CrTeMo2O12 in No. 107; PET-OMAD-S (machine-learned potential) (remark: without LO-TO splitting); highest zone-center phonon frequency 1016 cm⁻¹
LaBi2 in No. 65, in the unit cell of LaSn2; GGA-PBEsol; calculated band gap 0.00 eV
Li4SnH4 in No. 87; GGA-PBE (remark: doubtful: it includes the strain energy of another functional's geometry); formation energy -0.16 eV per atom
Co4GaGe3 in No. 146, (11-20) biaxial strain, ε = -1%; GGA-PBEsol; net magnetic moment 0.12 μB per atom
Al5GaP6 in No. 157, (0001) biaxial strain, ε = +1.6%; GFN1-xTB (tight binding); lowest optical phonon at the zone centre (negative if imaginary) 89.28 cm⁻¹
LaFe4P12 in No. 204, (001) biaxial strain, ε = +1%; RPBE; calculated band gap 0.00 eV [measured: unstrained LaFe4P12 (Im-3): band gap 0 eV (a metal, no gap)]
LiBaP in No. 189; DFT-LDA; volume 24.4 Å³ per atom
TiZrO4 in No. 115; GGA-PBEsol; formation energy -3.24 eV per atom [measured: TiZrO4 (alloy, Pbcn): formation enthalpy -2024 kJ/mol (298.15 K, oxide-melt solution calorimetry)]
Sc2Ga2Al3N7 in No. 8, (001) biaxial strain, ε = -1.2%; GGA-PBEsol; longest distance from Sc to its first shell of neighbours 2.212 Å; strain normal to the (001) plane 0.782 %
Cs2AgGaF6 in No. 225; GGA-PBE; bulk modulus 41 GPa
PdSi (palladium monosilicide) in No. 59, pressurized to 1.5 GPa; GGA-PBEsol; density of states within about 0.2 eV of the Fermi level 0.243 states/eV per atom; mean Fermi velocity 7.310 10⁵ m/s; enthalpy relative to the Pnma structure 28.58 meV/atom
CaSrTa2O6 in No. 123; MACE-MPA-0 (machine-learned potential) (remark: without LO-TO splitting); highest zone-center phonon frequency 630 cm⁻¹
In2GaAlS6 in No. 8; GGA-PBEsol; formation energy -0.69 eV per atom
Hf2ZrTiO8 in No. 25, pressurized to 4.5 GPa; SCAN; hole mass (harmonic mean over directions) 1.598 m_e
MoZr4N5 in No. 71; LDA (VWN); density of states within about 0.2 eV of the Fermi level 0.442 states/eV per atom
SrHg in No. 221; GGA-PBE (remark: without LO-TO splitting); highest zone-center phonon frequency 81 cm⁻¹